First-principles data

With PBE, we obtain for Mg2CdZnO4 (space group P4/mmm) an E_form of -1.83 eV per atom.
Calculations on InBNSb (space group P3m1) (under biaxial strain of +1.2% in the (0001) plane) with LDA yield an average DOS within approximately ±0.2 eV of the Fermi level of 0.127 states/eV per atom, an E(ε) − E(0) of 3.241 meV/atom and a direction-averaged in-plane stress σip (positive for tension) of 2.820 GPa.
With BLYP, we obtain for antiperovskite Sc3BPb (remark: without LO-TO splitting) a highest optical phonon frequency at Γ of 441 cm^-1.
Calculations on rutile-type zirconium(IV) oxide (space group P42/mnm) (under biaxial strain of -2.25% in the (001) plane) with PET-OMat-S+D3(BJ) (machine-learned potential) yield a V/N of 12.5 Å3/atom. Experiment gives unstrained ZrO2 (P21/c) a volume of 11.74 Å³/atom (diffraction).
With LDA, we obtain for BaPd2As2 (space group C2/m) a theoretical bandgap of 0.00 eV. In experiments on BaPd2As2 (P4/mmm), the band gap is 0 eV (a metal, no gap).
Calculations on MoSeTe (space group P-6m2) (under biaxial strain of -1% in the (0001) plane) with rev-vdW-DF2 yield an E(ε) − E(0) of 2.795 meV/atom and a direction-averaged in-plane stress σip (positive for tension) of -1.887 GPa.
Calculations on aluminium trichloride (space group C2/m) (at 4 GPa) with LDA yield a reciprocal of the direction-averaged inverse hole effective mass of 1.238 m_e.
With LDA, we obtain for AlB5N6 (space group R32) (+2% equibiaxial strain in (0001), other strain components zero) a theoretical minimum vertical band gap of 3.540 eV.
Calculations on the Ag-Cu-Sn compound Ag2CuSn (space group P3m1) (at 4 GPa) with LDA yield a V/N of 16.4 Å3/atom.
With r²SCAN+rVV10, we obtain for the Co-Al compound Co2Al9 (space group P21/c) (remark: doubtful: it includes the strain energy of another functional's geometry) an E_form of -0.28 eV per atom. Experimentally, it has a formation enthalpy of -330 kJ/mol.
Calculations on hafnium zirconium sulfide (Hf2ZrS6) (space group R-3) (under biaxial strain of +1.5% in the (0001) plane) with PBE yield a reciprocal of the direction-averaged inverse hole effective mass of 0.687 m_e.
Calculations on a two-dimensional structure of ordered Hf0.5Zr0.5S2 (uniaxial strain εxx = +0.8%, x ∥ shortest lattice vector) with PBEsol (remark: doubtful) yield a CBM effective mass of 0.39 m_e.
Calculations on TiZrS3Se (space group P3m1) with vdW-DF-C09 yield a V/N of 20.5 Å3/atom.
With PBE, we obtain for molybdenum iron boride (MoFe2B4) (space group Immm) (under biaxial strain of +1.5% in the (100) plane) a V/N of 8.5 Å3/atom. In the lab, unstrained MoFe2B4 (Immm) shows a volume of 8.47 Å³/atom (diffraction).
Calculations on diindium monoxide (space group Pn-3m) with r2SCAN yield a lowest zone-centre optic mode frequency (negative when imaginary) of -85.75 cm^-1.
With PBEsol, we obtain for Ti3AlC (space group Pm-3m) a D_calc of 4.264 g cm⁻³, an average distance from each atom to its closest neighbor of 2.243 Å, a lattice parameter a of 4.143 Å and a mean distance d_avg of the 12 nearest atoms from the Al site of 2.929 Å. In the lab, Ti3AlC (Pm-3m) shows a = 4.156 Å (powder).
With PBEsol, we obtain for a two-dimensional structure of rhenium molybdenum oxide (ReMoO6) (remark: doubtful) a work function Φ of 5.95 eV.
Calculations on Hg3S2Se (space group I-4m2) with Stillinger-Weber (force field) yield a V/N of 26.1 Å3/atom.
Calculations on yttrium scandium nitride (YSc2N3) (space group P-3m1) with PBEsol yield a bulk modulus of 195 GPa.
Calculations on thallium hafnium manganese fluoride (Tl2Hf2MnF14) (space group C2/m) with r2SCAN yield a net magnetization of 0.26 Bohr magnetons per atom.
Calculations on FeTe2 (space group P-3m1) with MACE-MPA-0 (machine-learned potential) (remark: doubtful: it includes the strain energy of another functional's geometry) yield a total energy with respect to the Pnnm structure of 132.0 meV/atom.
Calculations on CdSnO2 (space group P4mm) (at 1 GPa) with r²SCAN+D3(BJ) yield a volumetric strain of -2.706 %.
With HSE06@PBE, we obtain for GeSi5N8 (space group Pm) a theoretical bandgap of 5.42 eV.
Calculations on gadolinium gallium aluminum oxide (GdGa2AlO6) (space group R3) with MACE-MPA-0 (machine-learned potential) yield a bulk modulus of 164 GPa.
Calculations on CoPtSi2 (space group P4/mmm) with PET-OMat-S (machine-learned potential) (remark: doubtful: it relaxed to a cell whose proportions differ from the given one's by over 8%; without LO-TO splitting) yield a highest optical phonon frequency at Γ of 402 cm^-1.
Calculations on hafnium niobium selenide (HfNbSe4) (space group P-4m2) with LDA yield an average DOS within approximately ±0.2 eV of the Fermi level of 0.837 states/eV per atom.
Calculations on zinc silicon nitride (space group R3m) with PBEsol+D3(BJ) yield a CBM effective mass of 0.24 m_e.
Calculations on GeTe2O6 (space group P21/c) with r2SCAN yield an E_form of -1.38 eV per atom.
Calculations on ditantalum pentoxide (space group Cmmm) with r2SCAN yield a theoretical minimum vertical band gap of 3.259 eV. In the lab, Ta2O5 (Amm2) shows a band gap of 4.0 eV (powder, diffuse reflectance).
With PBEsol, we obtain for Ni2AuCuSn4 (space group P2/m) an E_form of -0.23 eV per atom.
With MACE-MPA-0 (machine-learned potential), we obtain for Ge7C (space group Cm) a G_Hill of 32.96 GPa, an E_Hill of 85.61 GPa, a VRH Poisson's ratio of 0.299, a Vickers hardness (empirical model) of 4.977 GPa, a vL (polycrystal) of 4.639 km/s and a polycrystalline shear wave velocity of 2.485 km/s.
With PBE, we obtain for the Co-Ni-Fe compound CoNi2Fe2 (space group I4/mmm) (lattice fixed to that of CoNi2Al2) an average distance from each atom to its closest neighbor of 2.446 Å and a mean distance d_avg of the 8 nearest atoms from the Fe site of 2.460 Å.